DFT results

Compound & Space group & System & observed & Method & Incompressibility [GPa] \\
\hline
Ni2AsSe & P-6m2 & - & - & DFT-PBE & 124 \\
trigonal CdAg$_2$Se$_2$ & P$\bar{3}$m1 & - & - & r²SCAN+rVV10 & 72 \\
hexagonal ZrU$_2$Se$_3$S$_3$ & P$\bar{6}$2m & - & - & DFT (r2SCAN) & 105 \\
RbMnO2 & Cmcm & - & - & r²SCAN+rVV10 & 38 \\
orthorhombic In$_2$Au$_7$Y$_3$ & Immm & - & - & DFT (r2SCAN) & 104 \\
ScCoIr2B2 & Cmmm & - & - & DFT (r2SCAN) & 263 \\
monoclinic Al$_2$SiO$_5$ & C2/c & - & Al2SiO5 (Pnma): bulk modulus = 171 GPa (single crystal, single-crystal X-ray diffraction to 5.29 GPa) & DFT-PBE & 227 \\
cubic BeRu$_2$W & Fm$\bar{3}$m & - & - & DFT (r2SCAN) & 291 \\
rhombohedral Be$_4$Cu$_3$Y$_2$ & R$\bar{3}$m & - & - & DFT-PBE & 97 \\
tetragonal ordered NaIn$_{0.5}$Ga$_{0.5}$Te$_2$ & I$\bar{4}$ & - & - & DFT (r2SCAN) & 22 \\
tetragonal Ag$_2$BaNaTe$_4$ & P4mm & - & - & r²SCAN+rVV10 & 36 \\
tetragonal PbEu & P4/mmm & - & - & r²SCAN+rVV10 & 42 \\
B1 beryllium oxide & - & - & BeO (bromellite, wurtzite, P63mc): bulk modulus = 212 GPa (assuming K' = 4) & DFT-PBE & 242 \\
monoclinic barium pentafluoroaluminate (BaAlF$_5$) & P2$_1$/m & - & - & DFT (r2SCAN) & 50 \\
Nb2Mo2N3 & R-3m & no spin & - & DFT (r2SCAN) & 326 \\
La2Pt2Pb & P4/mbm & - & - & r²SCAN+rVV10 & 93 \\
monoclinic CdCa$_2$TeO$_6$ & P2$_1$/c & - & - & DFT (r2SCAN) & 134 \\
hexagonal AlCaSi & P6$_3$/mmc & - & - & DFT (r2SCAN) & 60 \\
orthorhombic V$_3$BC$_2$ & Cmcm & - & - & DFT-PBE & 279 \\
monoclinic Al$_2$VO$_8$P & C2 & - & - & r²SCAN+U & 7 \\
orthorhombic Na$_2$CsI$_3$ & Immm & - & - & r²SCAN+rVV10 & 14 \\
Na3AlH6 & P21/c & - & - & DFT (r2SCAN) & 33 \\
ReNiB & Pnma & no spin & - & DFT (r2SCAN) & 343 \\
orthorhombic tin(II) chloride phosphate (Sn$_2$(PO$_4$)Cl) & Ama2 & - & - & r²SCAN+rVV10 & 39 \\
cubic V$_6$GeSb & Pm$\bar{3}$ & - & - & DFT (r2SCAN) & 192 \\
trigonal Y$_2$CaC & P$\bar{3}$m1 & spin-paired calculation & - & DFT (r2SCAN) & 47 \\
monoclinic In$_2$Mn$_3$TeO$_{12}$ & C2 & - & - & DFT (r2SCAN) & 185 \\
hexagonal AlCuTm & P$\bar{6}$2m & - & - & DFT (r2SCAN) & 95 \\
CuMn2F6 & Pca21 & - & - & r²SCAN+U & 91 \\
orthorhombic uranium trioxide (UO$_3$) & C222$_1$ & spin-paired calculation & - & DFT (r2SCAN) & 54 \\
cubic VTl$_3$Se$_4$ & I$\bar{4}$3m & - & - & r²SCAN+rVV10 & 28 \\
Hg2GeTe4 & I-42m & - & - & r²SCAN+rVV10 & 28 \\